Computed values

formula  symmetry  system  theory  remark  result  experiment
SnZn3Se4  R3m  -  PET-OMat-S (machine-learned potential)  without LO-TO splitting  top zone-centre optical mode 208 cm⁻¹  -
TlLiZn3O4  #8  at the lattice parameters of TlLiCd3O4  DD-r2SCANH+SOC  doubtful: a control may not isolate what it is meant to, or may not be quite as described  theoretical band-gap energy 3.73 eV  -
CaMg2Sb2  #164  (0001)-plane biaxial strain: +1%  GLLB-SC  -  orientationally averaged effective hole mass (harmonic average) 0.260 mₑ  -
pyrite-type SiN2  -  -1% uniaxial deformation along [111]  DFT (PBEsol)  -  lowest zone-center optical phonon frequency (negative if imaginary) 403.7 cm⁻¹; direction-averaged optical dielectric constant 5.559; static refractive index n(0) averaged over directions 2.358; optical anisotropy Δn (ne − no) -0.014  -
Cr2PtAu5  #139  -  r2SCAN+rVV10  -  V/N 16.3 Å³/atom  -
MgCd2Hg2Se5  #119  -  HISS  -  V/N 28.1 Å³/atom  -
LaIrZn  #187  -  DFT-LDA  -  V/N 20.7 Å³/atom  -
iridium oxide  #136  +2% uniaxial deformation along [100], cell otherwise fixed  r2SCAN meta-GGA  -  electron-phonon coupling constant λ 0.171; electronic mean free path ℓ at 300 K 14.40 nm  -
MgIn2SiO6  #146  -  MACE-MPA-0+D3(BJ) (machine-learned potential)  -  formation energy -2.35 eV per atom  -
BaSrCu2Zn2  P-3m1  -  r2SCAN+SOC  doubtful  DOS within ~0.2 eV of EF 0.577 states/eV per atom  -
silver aluminium sulfide  #156  -  r2SCAN meta-GGA  -  theoretical band-gap energy 2.31 eV  AgAlS2 (I-42d): band gap = 3.13 eV (single crystal, room-temperature gap)
Ta3Pd  #65  -  DFT-LDA  -  DOS within ~0.2 eV of EF 0.895 states/eV per atom; mean Fermi speed 4.377 10⁵ m/s; isotropic shear modulus μ (Hill approximation) 69.20 GPa; Young's modulus (Voigt–Reuss–Hill average) 188.4 GPa; ν_VRH 0.361; polycrystalline longitudinal sound velocity 4.397 km s⁻¹  -
TiIrBi  #216  -  vdW-DF3-opt2  -  theoretical band-gap energy 0.59 eV  -
InGaAs2  #8  -  MACE-MPA-0 (machine-learned potential)  -  V/N 26.8 Å³/atom  -
scheelite-type yttrium orthovanadate  -  -  r2SCAN meta-GGA  -  lowest zone-center optical phonon frequency (negative if imaginary) 151.9 cm⁻¹  -
CaSn2Br6  #166  at the lattice parameters of CaPb2Br6  r2SCAN+rVV10  -  mean nearest-neighbor separation 2.975 Å; average distance from the Sn site to its 6 nearest neighbors 3.002 Å  -